Computed values

At the BEEF-vdW level, ZrWS2Se2 (space group P3m1) (+1.6% equibiaxial strain in (0001), other strain components zero) shows a density of states within about 0.2 eV of the Fermi level of 0.312 states/eV per atom, an energy relative to the unstrained cell of 6.496 meV/atom and a mean in-plane stress, positive in tension of 2.786 GPa.
At the HSE06 level, TlCuSe2 (space group P-4m2) (in the unit cell of CuInSe2) shows a calculated band gap of 0.00 eV.
At the GGA-PBEsol level, AgNaBeSiSe4 (space group I-4) (remark: without LO-TO splitting) shows a highest zone-center phonon frequency of 501 cm⁻¹.
At the r2SCAN+D3(BJ) level, HfTiSnS6 (space group R3) shows a formation energy of -1.29 eV per atom.
According to EAM (force field), NiPtCu8 (space group P4/m) has a volume of 11.6 Å³ per atom.
At the r2SCAN+SOC level, GaBa (space group C2/m) shows a volume of 39.3 Å³ per atom.
According to MACE-MPA-0+D3(BJ) (machine-learned potential), LaSbO4 (space group C2/c) (remark: without LO-TO splitting) has a highest zone-center phonon frequency of 687 cm⁻¹.
At the GGA-PBEsol level, Zn3Co6Mo2Cr (space group Cmmm) shows a lowest optical phonon at the zone centre (negative if imaginary) of 125.3 cm⁻¹.
At the r²SCAN level, Na3LuI6 (space group R3) (remark: without LO-TO splitting) shows a highest zone-center phonon frequency of 151 cm⁻¹.
According to r²SCAN, cubic ZrMnF6 has a calculated band gap of 3.46 eV.
At the r²SCAN level, Si4GePt3 (space group R3) shows a density of states within about 0.2 eV of the Fermi level of 0.244 states/eV per atom.
Measurements on unstrained SrAl2O4 (P21) find a band gap of 6.5 eV. According to LDA, SrAl2O4 (space group C2) (+1.5% biaxial strain in the (010) plane) has a calculated smallest direct gap of 4.146 eV.
According to AM05, SnCdMgSe2S (space group Cm) (remark: doubtful: the gap is so narrow that the bands may be inverted) has a hole mass (harmonic mean over directions) of 0.454 m_e.
According to PET-MAD-S 1.6+D3(BJ) (machine-learned potential), FrLiZnTeSe (space group C2221) has a shear modulus (Hill average) of 17.11 GPa, a Young's modulus (Hill average) of 41.65 GPa, a Poisson's ratio (Hill average) of 0.217, a longitudinal speed of sound in a polycrystal of 2.883 km/s, a transverse speed of sound in a polycrystal of 1.733 km/s and an elastic Debye temperature of 185.2 K.
At the GGA-PBEsol level, Ti2MoPd (space group Fm-3m) shows a volume of 15.0 Å³ per atom.
According to r²SCAN, Ca2RbCsSb2 (space group P4mm) (remark: doubtful) has a mean electron effective mass of 0.65 electron masses.
At the GGA-PBEsol level, AgCuSrBa (space group F-43m) shows a volume of 28.6 Å³ per atom.
At the LDA level, NbTaPbO6 (space group Cm) shows a formation energy of -2.79 eV per atom.
At the GAM level, La2Zn2PSbO2 (space group P4mm) shows a lowest optical phonon at the zone centre (negative if imaginary) of 37.56 cm⁻¹.
According to rigid-ion Morse (force field), SnGeO4 (space group Pmmm) (+3% uniaxial strain along [100]) (remark: without LO-TO splitting) has a highest zone-center phonon frequency of 938 cm⁻¹.
At the HSE06+D3(BJ) level, ScSb3Se4TeS (space group Pm) shows a hole mass (harmonic mean over directions) of 0.204 m_e, a highest zone-centre vibration of the computed cell of 264.9 cm⁻¹ and an energy of mixing from ScSb3Se4Te2 and ScSb3Se4S2 in the Pm structure of 23.77 meV/atom.
According to r²SCAN, Li6PO5F (space group F-43m) has a lowest optical phonon at the zone centre (negative if imaginary) of -200.3 cm⁻¹, a mean electronic relative permittivity of 2.328, a long-wavelength refractive index (mean over directions) of 1.526 and a birefringence (extraordinary less ordinary index) of 0.000.
According to HSE06, Pt3Hf (space group Pm-3m) (in the unit cell of TiPt3) has a calculated band gap of 0.00 eV.
At the SCAN+rVV10 level, Zn5S2Te3 (space group I-4m2) shows a volume of 24.2 Å³ per atom.